DFT results

Ti3MoCuNi (I4/mmm) by HSEsol -> volume 14.1 Å³/atom
wurtzite-kesterite Ag2ZnSnS4 by DFT (r2SCAN) -> volume 23.0 Å³/atom
SrMo2Si2C (P4/mmm) by DFT (r2SCAN) -> volume 16.5 Å³/atom
Mg2Bi3As (C2) by DFT (LDA) -> volume 29.5 Å³/atom
C3BrN (P21/m), pressure: 3 GPa by rVV10 -> volume 15.6 Å³/atom
GaBP2 (P-4m2) by DFT (r2SCAN) -> volume 15.6 Å³/atom
KCdClBr2 (P21/m) by r2SCAN+D3(BJ)-ATM -> volume 30.0 Å³/atom
Al5C3N (P63mc), -1% uniaxial strain along [11-20] by PET-OMAD-S (machine-learned potential) -> volume 11.3 Å³/atom; vs experimental value: unstrained Al5C3N (P63mc): volume 11.22 Å³/atom (diffraction)
In4GaP4As (I-4m2), at 2 GPa by DFT (PBEsol) -> volume 24.1 Å³/atom
ordered Sc0.25In0.25Ga0.5N (R-3m), biaxially strained by -1.2% in the (0001) plane by PET-OMAD-S (machine-learned potential) -> volume 10.4 Å³/atom
K2NaNbSe4 (I-42m) by AM05 -> volume 30.3 Å³/atom
ordered In0.75Ga0.25P0.25As0.75 (Amm2) by DFT (PBEsol) -> volume 26.1 Å³/atom
ordered In0.5Al0.5S (P-1) by WC -> volume 23.0 Å³/atom
Ca4PBiBrCl (P2/m) by hybrid DFT (HSE06) -> volume 29.8 Å³/atom
Li7TaO6 (R3), -1.2% uniaxial strain along [0001] by DFT (r2SCAN) -> volume 9.1 Å³/atom
NbSi5C6 (P3m1) by GFN1-xTB (tight binding) -> volume 11.7 Å³/atom